Simulation summary

When Hf2Si (I4/mcm) (+2.4% biaxial strain in the (001) plane) is calculated with DFT (PBEsol), the strain-induced change in total energy is 19.73 meV/atom and the average in-plane normal stress (+ tensile, − compressive) is 6.983 GPa.
We ran MS2 on AlB2N2P (I-4m2) and found that its V/N is 9.3 Å³ per atom.
We ran DFT-LDA on Sr2ScRuO6 (Fm-3m) (remark: not the ground state) and found that its density of states N(E) averaged over approximately E_F ± 0.2 eV is 0.506 states/eV per atom, its electron spin polarization in an energy window around E_F is 10.74 % and its max. atomic spin moment m_s is 0.875 μ_B. Experimentally, Sr2ScRuO6 (P21/c) has an ordered moment of 1.97 μB (for Ru, 3 K, neutron powder diffraction).
When BaAgGa3 (I-4m2) (on the lattice of BaMgGa3) is calculated with r²SCAN+rVV10, the density of states N(E) averaged over approximately E_F ± 0.2 eV is 0.393 states/eV per atom.
When CN2Ni (P-6m2) is calculated with HSE06 hybrid DFT, the max. atomic spin moment m_s is 1.585 μ_B.
We ran DFT (PBEsol) on HfInRu2 (Fm-3m) and found that its C44 is 100.9 GPa, its intraband plasma frequency ω_p (isotropic average) is 4.154 eV, its orientation-averaged ρλ product is 9.489 10⁻¹⁶ Ω m², its VRH Poisson's ratio is 0.317, its polycrystalline longitudinal sound velocity is 4.996 km s⁻¹ and its polycrystalline transverse sound velocity is 2.584 km s⁻¹.
When Sn2Te6Ti (P-3m1) is calculated with rVV10, the V/N is 31.5 Å³ per atom.
We ran PET-OMat-S (machine-learned potential) on ordered MgSe0.5Te0.5 (R3m) and found that its heat of formation is -1.04 eV/atom.
We ran DFT-LDA on B2GaO6Sr (R-3) and found that its density of states N(E) averaged over approximately E_F ± 0.4 eV is 0.575 states/eV per atom.
When ordered Al0.5Ga0.5Se0.5S0.5 (Pm) is calculated with BLYP+D3(BJ), the orientationally averaged electronic relative permittivity ε_r,∞ is 6.625 and the direction-averaged n(0) is 2.574.
When ordered Mg0.5Zn0.5O (R-3m) (+1.6% uniaxial strain along [0001]) is calculated with HSE06 hybrid DFT, the calculated E_gap is 3.95 eV. Experimentally, Mg0.5Zn0.5O (alloy, P63mc) has a band gap of 4.5 eV (film).
When Zr2NiAu (P4mm) is calculated with WC (remark: doubtful: it includes the strain energy of another functional's geometry), the heat of formation is -0.39 eV/atom.
When AuPd2Zn3 (P4/mmm) (+1% biaxial strain in the (001) plane) is calculated with r2SCAN meta-GGA, the unit-cell parameter a is 2.980 angstrom, the c-axis lattice parameter is 9.852 angstrom, the crystal density is 11.50 g/cm³, the average nearest-neighbor distance is 2.653 angstrom, the minimum distance from Au to its nearest neighbors is 2.746 angstrom and the largest Au–ligand distance in the first coordination shell is 2.980 angstrom.
We ran PET-OMat-S (machine-learned potential) on Hf5Co (P4/mmm) and found that its C44 is 54.88 GPa, its VRH Poisson's ratio is 0.311, its polycrystalline longitudinal sound velocity is 3.559 km s⁻¹, its polycrystalline transverse sound velocity is 1.864 km s⁻¹ and its Θ_D (elastic) is 228.6 K.
We ran HSE06 hybrid DFT on Ge3S2Se2Te2 (P3m1) and found that its calculated E_gap is 0.00 eV.
When NiTi2W (Fm-3m) is calculated with r2SCAN meta-GGA, the crystal density is 9.678 g/cm³, the average nearest-neighbor distance is 2.661 angstrom, the unit-cell parameter a is 6.146 angstrom and the mean distance d_avg of the 8 nearest atoms from the Ni site is 2.661 angstrom.
When Ca6S5Se (C2/m) (at 6 GPa) is calculated with DFT-LDA, the calculated E_gap is 1.89 eV.
We ran DFT (PBEsol) on Ca2Nb2O7 (C2/m) and found that its B_0 is 92 GPa.
When Au5Ti (Cmmm) is calculated with r2SCAN meta-GGA, the softest optical mode frequency at q = 0 (negative if unstable) is 50.18 cm^-1.
When O12Se3Te (P2) is calculated with r2SCAN meta-GGA, the minimum distance from Se to its nearest neighbors is 1.767 angstrom and the largest Se–ligand distance in the first coordination shell is 1.876 angstrom.
When ordered KLiSe0.5Te0.5 (P4mm) (-1.2% uniaxial strain along [110]) is calculated with r2SCAN meta-GGA (remark: without LO-TO splitting), the highest Γ-point phonon frequency is 353 cm^-1.
We ran PET-OMAD-S (machine-learned potential) on In2Al2NSb3 (Amm2) and found that its V/N is 27.1 Å³ per atom.
We ran PBEsol+SOC on PbSe4Sn3 (Cmmm) (remark: doubtful: it includes the strain energy of another functional's geometry) and found that its heat of formation is -0.46 eV/atom.
When Al2Pd (Fm-3m) (+6.75% shear strain between [110] and [001]) is calculated with TM, the density of states N(E) averaged over approximately E_F ± 0.2 eV is 0.386 states/eV per atom, the mean carrier speed at the Fermi energy is 10.29 10⁵ m/s, the strain-induced change in total energy is 8.040 meV/atom and the shearing stress is 2.384 GPa.